Net moment, by material and method

GdV6Sn6 (P6/mmm). In the lab it is 0.5385 μB (saturation moment per atom, MgFe6Ge6-type hexagonal, single crystal, in a saturating field, 2 K, isothermal magnetisation). Calculations give 0.375 μB/atom with r2SCAN.

Th2Zn17-type Y2Co17. Measurements give 1.42 μB (saturation moment per atom, Th2Zn17 type). Calculations give 1.512 μB/atom with r2SCAN and 1.353 μB/atom with PBE.

kagome Fe3Sn2. Measurements give 1.18 μB/atom (roughly, at 5 K) and 1.26 μB/atom (roughly, at 5 K, by magnetometry, on a single crystal). Calculations give 1.672 μB/atom with PBE0, 1.228 μB/atom with PBE and 1.194 μB/atom with PBEsol.

YCo4B (P6/mmm). Experiment gives 0.442 μB (saturation moment per atom, CeCo4B type, 4.2 K), 0.45 μB (saturation moment per atom, 4.2 K, magnetization isotherms up to 9 T), 0.443 μB (saturation moment per atom) and 0.47 μB (saturation moment per atom, 4.2 K, magnetization isotherms up to 9 T). Calculations give 0.746 μB/atom with r2SCAN, 0.502 μB/atom with LDA and 0.608 μB/atom with PBE.